intermetallic VAl2 (P6/mmm, hexagonal) by TM → density of states within about 0.2 eV of the Fermi level 1.022 states/eV per atom, mean Fermi velocity 2.201 10⁵ m/s
intermetallic TiCr2 (Fd-3m, cubic), uniaxial strain ∥ [111]: +1% by r²SCAN → lowest optical phonon at the zone centre (negative if imaginary) 234.0 cm⁻¹
ZnCd3S2Te2 (Pmm2, orthorhombic) by evGW0@r²SCAN → calculated smallest direct gap 1.582 eV
RhSi (P21/c) by HSE12s → calculated band gap 0.00 eV
CoCuAg8 (Cmmm) by PBEsol (remark: not the ground state) → lowest optical phonon at the zone centre (negative if imaginary) 74.30 cm⁻¹
TaNb2Ru2N5 (P3m1) by HISS → density of states within about 0.2 eV of the Fermi level 0.600 states/eV per atom
BaGe2Te3 (P-3m1, trigonal) by rVV10+SOC (remark: without LO-TO splitting) → highest zone-center phonon frequency 146 cm-1
hafnium palladium silicide Hf2PdSi2 (Immm, orthorhombic), under an applied pressure of 3 GPa by PBEsol (remark: without LO-TO splitting) → highest zone-center phonon frequency 479 cm-1
intermetallic Au2CuSn (R3m, rhombohedral), -1% biaxial strain parallel to (10-10) by PBEsol → lowest optical phonon at the zone centre (negative if imaginary) 78.28 cm⁻¹
intermetallic ZrAuAl (P63/mmc, hexagonal) by HSE06 → bulk modulus 137 GPa
InAl2Se3 (C2/m) by r²SCAN+D3(BJ) → mean electron effective mass 0.32 m_e
monoclinic HfO2, shear strain of +3.38% between the [001] and [010] directions by r²SCAN (remark: without LO-TO splitting) → highest zone-center phonon frequency 774 cm-1; vs observed: unstrained HfO2 (P21/c): highest zone-centre phonon 773 cm⁻¹ (Raman scattering)